Computed values

crystal, space group, system, functional, remark, result, observed
LaY2AlO6 (lanthanum yttrium aluminum oxide), R3, "Bi substituting for Y (Bi_Y) (site 1 of 2), 1 out of 6", PBE0@PBE, -, calculated width of the largest electronic gap close to EF 5.192 eV; calculated occupied-unoccupied gap 5.192 eV, -
MgSn intermetallic, -, "(100) surface slab, thickness ≈ 11 Å, indices referred to the ordered cell, Cd substituted for the outermost Mg", PBEsol+D3(BJ), -, vacuum work function 4.15 eV, -
TaGe2, P6222, "(0001) surface, 6.7 Å film", PBEsol, -, electronic density of states near the Fermi level (within about 0.2 eV) 0.946 states/eV per atom, -
NiCuAl, -, "(110) film, about 12 Å thick, with Ga for the outermost Al", PBEsol, -, electronic density of states near the Fermi level (within about 0.2 eV) 0.474 states/eV per atom, -
RuNi3, Pmmn, "(100) surface, 8.2 Å film", PBE, doubtful: it includes the strain energy of another functional's geometry, E_surf 1.95 J m⁻², -
cuprite Cu2O, -, "(1 1 1)-oriented surface, 4.9 Å thick", AM05, -, conduction band minimum below the vacuum level 4.46 eV, "Cu2O (cuprite, Pn-3m): electron affinity 3.2 eV"
SrH4O3, Pmc21, "nanosheet, 2L", HSE06@PBE, -, IP 7.68 eV, -
Pt2CuAl6 intermetallic, P-3m1, -, LAK, -, electronic density of states near the Fermi level (within about 0.4 eV) 0.317 states/eV per atom, -
MgGeN2, R-3m, "O substituting for N (O_N), 1 out of 14", PBE+D3(BJ), -, calculated width of the largest electronic gap close to EF 2.357 eV; calculated occupied-unoccupied gap 0.000 eV, "MgGeN2 (Pna21): band gap 4.28 eV (film, optical transmittance)"
RuNi2Al3 intermetallic, Cmmm, "(1 0 0)-oriented surface, 8.1 Å thick", r2SCAN, -, electronic density of states near the Fermi level (within about 0.2 eV) 0.531 states/eV per atom, -
hcp Fe, -, "(0001)-oriented surface, 7.7 Å thick", PBEsol, doubtful, E_surf 3.36 J m⁻², "Fe (δ, Im-3m): mean surface energy 2.08 J/m² (solid at melting point)"
LaIr3 intermetallic, C2/m, -, PBEsol, -, electronic density of states near the Fermi level (within about 0.4 eV) 0.864 states/eV per atom, -